DFT results

revPBE predicts that Ba4Ag3Ge20 (space group Pm-3n, No. 223) has a longitudinal velocity of sound of 3.61 km/s, a transverse acoustic velocity of 1.84 km/s and a θ_D of 209 K. When it is measured, the Debye temperature is 323 K (type-I clathrate, calorimetric, heat capacity).
optB88-vdW gives PrNi5 (space group P6/mmm) a longitudinal velocity of sound of 5.17 km/s, a transverse acoustic velocity of 2.69 km/s and a θ_D of 369 K. When PrNi5 (P6/mmm) is measured, the Debye temperature is 334 K (calorimetric).
revPBE+D3 predicts that rock-salt VN (space group Fm-3m, No. 225) has a longitudinal velocity of sound of 9.47 km/s, a transverse acoustic velocity of 5.21 km/s and a θ_D of 840 K. Experiment gives VN (Fm-3m) a Debye temperature of 420 K (calorimetric).
LAK gives rhombohedral Bi (space group R-3m, No. 166) a longitudinal velocity of sound of 1.96 km/s, a transverse acoustic velocity of 1.03 km/s and a θ_D of 89.9 K. When it is measured, the longitudinal speed of sound is 2.18 km/s (plate (bulk) velocity), the transverse speed of sound is 1.1 km/s (293 K, isotropic solid) and the Debye temperature is 120 K (approximate value).
vdW-DF-cx gives Mo3Sb7 (space group Im-3m) a longitudinal velocity of sound of 4.75 km/s, a transverse acoustic velocity of 2.57 km/s and a θ_D of 304 K. Experimentally, Mo3Sb7 (Im-3m) has a Debye temperature of 283 K (polycrystal, calorimetric, relaxation calorimetry).
r2SCAN predicts that 211 MAX phase V2AlC has a longitudinal velocity of sound of 8.65 km/s and a θ_D of 762 K. Experiment gives it a longitudinal speed of sound of 7.989 km/s (polycrystal, ultrasonic speeds of sound) and a Debye temperature of 658 K (polycrystal, calorimetric, low-temperature heat capacity).
rVV10 predicts that bcc W has a longitudinal velocity of sound of 5.20 km/s, a transverse acoustic velocity of 2.85 km/s and a θ_D of 372 K. Experiment gives it a longitudinal speed of sound of 5320 m/s (bcc), a transverse speed of sound of 2.89 km/s (ultrasonic) and a Debye temperature of 310 K (bcc, 298 K).
BEEF-vdW predicts that B1 LiF has a longitudinal velocity of sound of 7.04 km/s, a transverse acoustic velocity of 4.26 km/s and a θ_D of 677 K. In the lab, it shows a longitudinal speed of sound of 7.2 km/s (298 K), a transverse speed of sound of 4.29 km/s (298 K) and a Debye temperature of 732 K (calorimetric, low-temperature specific heat).
rVV10 gives B1 PbTe a longitudinal velocity of sound of 3.07 km/s, a transverse acoustic velocity of 1.76 km/s and a θ_D of 167 K. When it is measured, the longitudinal speed of sound is 2910 m/s, or 2.91 km/s (300 K, ultrasonic pulse-echo), the transverse speed of sound is 1600 m/s (NaCl type) and the Debye temperature is 176.7 K (rock salt, 0 K, from elastic constants, ultrasonic wave velocity).
MS2 gives rutile-type MnF2 a longitudinal velocity of sound of 5.76 km/s, a transverse acoustic velocity of 2.64 km/s and a θ_D of 364 K. In experiments on it, the longitudinal speed of sound is 5.71 km/s (rutile, polycrystal), the transverse speed of sound is 2.764 km/s (rutile, 293 K, Hill average of single-crystal constants, pulse ultrasonic) and the Debye temperature is 393 K (from elastic constants).
PBE predicts that KF (space group Fm-3m) has a longitudinal velocity of sound of 4.60 km/s, a transverse acoustic velocity of 2.62 km/s and a θ_D of 318 K. In experiments on KF (Fm-3m), the longitudinal speed of sound is 4.641 km/s (298 K), the transverse speed of sound is 2.571 km/s (rock salt, 295 K, Hill average of single-crystal constants, ultrasonic pulse) and the Debye temperature is 336 K (cubic).
rev-vdW-DF2 gives hcp Re a longitudinal velocity of sound of 5.43 km/s, a transverse acoustic velocity of 2.92 km/s and a θ_D of 395 K. As measured, it has a longitudinal speed of sound of 5.3 km/s, a transverse speed of sound of 2930 m/s (hcp) and a Debye temperature of 429 K (0 K).